Simulation summary

Compound  Symmetry  System  Functional  Remark  Result  experiment
orthorhombic Co3 Ni2 Ru1 Ta2  Cmmm  -  GGA-PBEsol  -  average DOS within approximately ±0.4 eV of the Fermi level 0.835 states/eV per atom; spin polarisation in the vicinity of the Fermi level -21.60 %; Hill-averaged shear modulus GH 132.2 GPa; VRH-averaged elastic modulus E 339.2 GPa; highest Γ-point phonon frequency of the simulation cell 283.8 cm^-1; highest spin moment of any atom 0.572 μ_B  -
orthorhombic Bi1 O8 Sb1 Y2  Cmmm  neutral O-site vacancy (V_O) (next to 1 Sb and 2 Y), cell size N_atoms = 24  HSE  -  theoretical energy of the lowest unoccupied state relative to the highest occupied state 1.111 eV  -
NaBa2Sr2Ta3O12  Fmmm  -  r²SCAN  -  cell volume per atom 13.8 Å³/atom  -
Sc4Ir3Ag  R-3m  (11-20) surface, 4.6 Å film  GGA-PBEsol  doubtful  average DOS within approximately ±0.2 eV of the Fermi level 0.604 states/eV per atom  -
rhombohedral C4 Hf1 Ta2 W1  R3m  substitutional Zr impurity at the Ta site (Zr_Ta) (site 3 of 4), 6.25% Zr doping  GGA-PBEsol  doubtful: the cells may differ in a second way, such as a distortion that only some of them made, so their differences needn't come from the stated change  average DOS within approximately ±0.4 eV of the Fermi level 0.286 states/eV per atom  -
orthorhombic In1 Mg2 Rh3 (0 1 0) surface  Cmmm  13.2 Å thin film  GGA-PBEsol  -  average DOS within approximately ±0.2 eV of the Fermi level 0.548 states/eV per atom  -
cinnabar-type HgO  -  substitutional Se impurity at the Hg site (Se_Hg), substituted fraction x = 1/12  B3LYP  doubtful  theoretical largest eigenvalue gap in the neighborhood of the Fermi level 1.552 eV  undoped HgO (Pnma): band gap 2.2 eV (at an unstated temperature)
tetragonal Al5 Rh1 Y1  P4/mmm  substitutional Cd impurity at the Al site (Cd_Al) (12-fold site), 2.5% Cd doping  MS1  doubtful: the k-mesh, or the interpolation on it, may be too coarse  average DOS within approximately ±0.4 eV of the Fermi level 0.256 states/eV per atom  -
monoclinic Ag2 F5 Pd1 (1 1 0) surface  C2/c  9.6 Å thin film  GAM  -  electron affinity 5.56 eV  -
monoclinic Ga2 Se5  C2/m  -  r²SCAN+D3(BJ)  doubtful  Hill-averaged Poisson ratio 0.222  -
hexagonal As2 La2 Pt1  P63/mmc  substitutional P impurity at the As site (P_As) (6-fold site), substituted fraction x = 1/12  r²SCAN+D3(BJ)  -  energy of substitution 0.06 eV  -
TaNbZn2  P4mm  -  GGA-PBEsol  -  average DOS within approximately ±0.4 eV of the Fermi level 0.809 states/eV per atom; ΔE_mix vs. P4/nmm TaZn and P4/nmm NbZn 0.211 meV per atom  -
MgGeF4  P1  -  HSEsol  -  theoretical Eg 5.75 eV  -
MgOsO4  Cmmm  -  rev-vdW-DF2  -  theoretical lowest direct bandgap 0.159 eV  -
Bi2 Te3  -  neutral Te-site vacancy (V_Te) (site 3 of 3) in a sheet, 30-atom supercell, Bi-rich conditions  r²SCAN  -  formation enthalpy 1.13 eV  -
rhombohedral Bi1 O6 Sb1 Sr2  R3  -  PBEsol+D3(BJ)  -  CBM effective mass 0.94 m₀  -
tetragonal Mn1 N2 Ni1  I-42d  -  rev-vdW-DF2  -  average DOS within approximately ±0.2 eV of the Fermi level 0.734 states/eV per atom  -
BaNiO3  P63mc  Se substituting for Ni, 1 in 6  PBEsol+U  -  total magnetization of the cell 2 μ_B; highest spin moment of any atom 1.707 μ_B  -
tetragonal Ca1 Ge1 P1 Rh2 (1 0 0) surface  I4mm  10.1 Å thin film  rVV10  -  average DOS within approximately ±0.2 eV of the Fermi level 0.550 states/eV per atom  -
monoclinic Ag11 Sr3  C2/m  substitutional Hf impurity at the Sr site (Hf_Sr) (16-fold site), substituted fraction x = 1/6  PET-OMat-S (machine-learned potential)  -  energy of substitution 2.19 eV  -
AgCu6  Immm  (110) surface, 8.4 Å film  HSE  doubtful: it includes the strain energy of another functional's geometry  surface formation energy 1.14 J m⁻²  -
GeCu2O4  C2/c  Nb substituting for Ge, 1 in 4  SCAN0  doubtful  total magnetization of the cell 0.250 μ_B; highest spin moment of any atom 0.743 μ_B  -
hexagonal C2 Ge1 Si2 Sn1  P63mc  neutral antisite Sn on the Ge sublattice (Sn_Ge), cell size N_atoms = 36  r²SCAN+SOC  -  average DOS within approximately ±0.4 eV of the Fermi level 0.142 states/eV per atom  -
L12 Fe3Ga  -  substitutional W impurity at the Ga site (W_Ga), substituted fraction x = 1/8  GGA-PBEsol  -  energy of substitution 1.20 eV  -
TaW2S3Se3  Cm  sheet, 3 layers  mBEEF  -  theoretical Eg 0.00 eV  -
monoclinic Br6 Re1 Tl2  C2/m  -  HSEsol  not the ground state  CBM effective mass 0.75 m₀  -
monoclinic Ga2 Ge3 O15 Sc4  Cc  -  r²SCAN+rVV10  -  CBM effective mass 0.46 m₀  -
tetragonal Co4 Ir3 Pt1  P4mm  substitutional Zn impurity at the Ir site (Zn_Ir) (site 2 of 3), 16.7% Zn doping  optB88-vdW  -  average DOS within approximately ±0.4 eV of the Fermi level 1.280 states/eV per atom; spin polarisation in the vicinity of the Fermi level -24.80 %; total magnetization of the cell 10.96 μ_B; highest spin moment of any atom 1.651 μ_B  -
rhombohedral Ni5 Sn1  R32  -  PBEsol+DMFT  -  largest long-lived d-shell local moment in the paramagnetic state 0.216 μ_B; largest instantaneous d-shell magnetic moment 1.012 μ_B  -
tetragonal Au2 Co1 Sc3  P4/mmm  substitutional Zr impurity at the Sc site (Zr_Sc) (13-fold site), substituted fraction x = 1/12  r²SCAN  -  average DOS within approximately ±0.4 eV of the Fermi level 0.597 states/eV per atom; spin polarisation in the vicinity of the Fermi level 9.46 %; highest spin moment of any atom 1.467 μ_B  -
trigonal Cr2 Mo1 N4 Nb1 (11-20) surface  P3m1  5.6 Å thin film  GGA-PBEsol  doubtful  mean nearest-neighbour (NN) spacing 1.965 Å; slab thickness between the outermost nuclei 4.157 Å; shortest interatomic contact 1.878 Å  -
In5Ga2As2Sb5  R3m  neutral In vacancy (site 4 of 5), 42-atom cell  r²SCAN+SOC  -  average DOS within approximately ±0.4 eV of the Fermi level 0.195 states/eV per atom  -